| crystal | space group | case | lab value | theory | remark | result |
|---|---|---|---|---|---|---|
| C4 Si1 Ti1 V2 | P3m1 | [0001] axis strained uniaxially by +1.5% | - | LDA | - | density of states N(E) averaged over approximately E_F ± 0.2 eV 0.534 states/eV per atom; E(ε) − E(0) 1.958 meV per atom; σ (uniaxial, tension positive) 3.755 GPa |
| La4CuIn3 | Pmm2 | +1% uniaxial strain along [010], other dimensions held | - | HSE06 | - | density of states N(E) averaged over approximately E_F ± 0.2 eV 0.707 states/eV per atom; E(ε) − E(0) 0.663 meV per atom; σ (uniaxial, tension positive) 0.609 GPa |
| pyrite-type SiAs2 | Pa-3 | - | - | PET-OMAD-S (machine-learned potential) | - | G_VRH 52.90 GPa; polycrystalline Young's modulus (Hill) 131.6 GPa; C11 146.7 GPa; C12 55.24 GPa; C44 58.29 GPa; polycrystalline Poisson's ratio ν (Hill average) 0.244 |
| PdCu2 | C2/m | +2.4% uniaxial strain along [100], other dimensions held | - | PBEsol | without LO-TO splitting | maximum zone-center phonon frequency (no LO-TO splitting) 238 1/cm |
| In5AlAs3Bi3 | P3m1 | - | - | PET-MAD-S 1.6 (machine-learned potential) | without LO-TO splitting | maximum zone-center phonon frequency (no LO-TO splitting) 335 1/cm |
| Ge1 P1 Sr1 Zn2 | I4mm | - | - | optB88-vdW | - | calculated band gap 0.00 eV |
| alpha-Ta2C | P-3m1 | - | volume = 13.77 Å³/atom (293 K, diffraction) | r2SCAN+SOC | - | average volume per atom 13.8 Å³/atom |
| Sb2 Si1 Zn1 | Pna21 | - | - | PBEsol | - | ΔH_f 0.06 eV per atom |
| Fe2CoPd2Ni | P4mm | - | - | MACE-MPA-0 (machine-learned potential) | - | compression modulus 174 GPa |
| Sr2Ca2Ru4SiGe3 | I4mm | +0.8% biaxial strain in the (001) plane | - | LDA | - | density of states N(E) averaged over approximately E_F ± 0.4 eV 0.437 states/eV per atom |
| H1 S1 Y1 | P-6m2 | - | - | TM | - | ΔH_f -1.73 eV per atom |
| As1 Cu2 La1 P1 | I4mm | - | - | r2SCAN | - | average volume per atom 17.9 Å³/atom |
| Sc3C2 | R-3c | - | - | WC | - | calculated band gap 0.00 eV |
| Pd1 Ru1 Ti4 | P4/mmm | - | - | optPBE-vdW | - | density of states N(E) averaged over approximately E_F ± 0.2 eV 0.736 states/eV per atom |
| rhombohedral bismuth iron oxide | R3c | [0001] axis strained uniaxially by -1.5% | unstrained BiFeO3 (perovskite, R3c): ordered moment = 3.7 μB (for Fe, neutron diffraction) | PBEsol+SOC | - | largest on-site spin moment 3.631 Bohr magnetons; magnitude of the largest atomic orbital magnetic moment 0.025 Bohr magnetons |
| Cu8 Ir1 | I4/mmm | [110] axis strained uniaxially by -0.75% | - | PET-MAD-S 1.6 (machine-learned potential) | - | lowest zone-center optical phonon frequency (negative if imaginary) 119.0 1/cm |